DFT results

At the PET-OMAD-S (machine-learned potential) level, rhombohedral Ti3HfCN3 (R3m) (+1.5% (0001) biaxial strain) shows a V/N of 10 A^3/atom.
According to GGA-PBE, VZr3N4 (Cmmm) has a V/N of 11 A^3/atom.
At the PBE+D3(BJ) level, HfTi4Se10 (P-3m1) (-1.5% biaxial strain in the (0001) plane) shows a V/N of 21 A^3/atom.
At the AM05 level, Zr4V4W3Re (C2/m) (+2% uniaxial strain along [100]) shows a V/N of 17 A^3/atom.
When unstrained FeP4 (C2/c) is measured, the volume is 14.55 Å³/atom (diffraction). According to GGA-PBEsol, β-FeP4 (C2/c) (-3% (001) biaxial strain) has a V/N of 13 A^3/atom.
According to LDA, rhombohedral HgSnSe2 (R-3m) has a V/N of 24 A^3/atom.
According to SevenNet-l3i5 (machine-learned potential), hexagonal ZrWC2 (P-6m2) (+2.4% (0001) biaxial strain) has a V/N of 12 A^3/atom.
At the PET-MAD-S 1.6 (machine-learned potential) level, cubic TiHfO4 (F-43m) shows a V/N of 27 A^3/atom.
At the GGA-PBEsol level, tetragonal CrTeO6 (P4mm) shows a V/N of 13 A^3/atom.
Experimentally, SiO2 (P6222) has a volume of 13.23 Å³/atom (diffraction). According to LDA, SiO2 (P6222) has a V/N of 13 A^3/atom.
According to GGA-PBE, rhombohedral TmTbNi14Ga3 (R3m) has a V/N of 13 A^3/atom.
At the r²SCAN level, rhombohedral NaYAsBr (R3m) (pressure: 4 GPa) shows a V/N of 25 A^3/atom.
According to GGA-PBEsol, SnSi9 (I-4) has a V/N of 21 A^3/atom.
At the r²SCAN level, hexagonal MnFe3 (P-6m2) shows a V/N of 10 A^3/atom.
According to rev-vdW-DF2, monoclinic WV3SeTe7 (Pm) (-1% (001) biaxial strain) has a V/N of 24 A^3/atom.
According to rigid-ion Morse (force field), orthorhombic Sn2GeSiO8 (Cmmm) has a V/N of 10 A^3/atom.
At the LDA level, rhombohedral GeInSbS4 (R3m) shows a V/N of 21 A^3/atom.
At the LDA+U level, Cd3Ge2MgO6 (P4mm) shows a V/N of 13 A^3/atom.
According to MACE-MPA-0 (machine-learned potential), tetragonal YSiGeNbSe8 (I-4m2) has a V/N of 27 A^3/atom.
According to GGA-PBEsol, rhombohedral Zr2CO (R-3m) has a V/N of 12 A^3/atom.
At the GGA-PBE level, hexagonal BaCu (P63/mmc) (+2.4% (11-20) biaxial strain) shows a V/N of 38 A^3/atom.
At the GGA-PBEsol level, tetragonal Al5P4As (I-4) shows a V/N of 21 A^3/atom.
According to LDA, O3-NaCrO2 (remark: not the ground state) has a V/N of 10 A^3/atom.
According to GGA-PBE, hexagonal RbCo9Au5 (P63/mmc) has a V/N of 17 A^3/atom.
Measurements on Sr (Fm-3m) find a volume of 56.32 Å³/atom (diffraction). According to GGA-PBE, Sr (Fm-3m) has a V/N of 55 A^3/atom.
In experiments on Al (Fm-3m), the volume is 16.41 Å³/atom (diffraction). According to LDA, Al (face-centered cubic starting structure) has a V/N of 16 A^3/atom.
At the GGA-PBE level, trigonal WGeC2 (P3m1) shows a V/N of 13 A^3/atom.
In experiments on HfGeTe4 (Cmc21), the volume is 29.03 Å³/atom (290 K, diffraction). According to rev-vdW-DF2, orthorhombic HfGeTe4 (Cmc21) has a V/N of 30 A^3/atom.
According to GFN1-xTB (tight binding), trigonal SnGe7 (P3m1) has a V/N of 25 A^3/atom.
Experimentally, Te (P3121) at ambient pressure has a volume of 34.00 Å³/atom (diffraction). At the PET-OMat-S (machine-learned potential) level, Te (C2/m) (at 0.5 GPa) shows a V/N of 33 A^3/atom.
In experiments on Au (Fm-3m), the volume is 16.96 Å³/atom (diffraction). At the PBE+rVV10L level, cubic Au (Im-3m) shows a V/N of 18 A^3/atom.
Experiment gives Pt2Si (I4/mmm) a volume of 15.49 Å³/atom (diffraction). According to PET-OMat-S (machine-learned potential), hexagonal Pt2Si (P63/mmc) has a V/N of 15 A^3/atom.